compound & symmetry & case & theory & V/N [Å³/atom] & experiment \\
\hline
SiO2 & C2/c & -0.8% uniaxial strain along [001] & PET-MAD-S 1.6 (machine-learned potential) & 14.3 & unstrained SiO2 (C2/c): volume 17.22 Å³/atom (diffraction) \\
β-cobalt & - & - & PBEsol & 10.4 & volume 11.17 Å³/atom (diffraction) \\
Hf2Zn & I4/mmm & - & PET-OMat-S (machine-learned potential) & 19.7 & - \\
R8 Sn & R-3 & - & PBE & 32.1 & Sn (I41/amd): volume 27.05 Å³/atom (diffraction) \\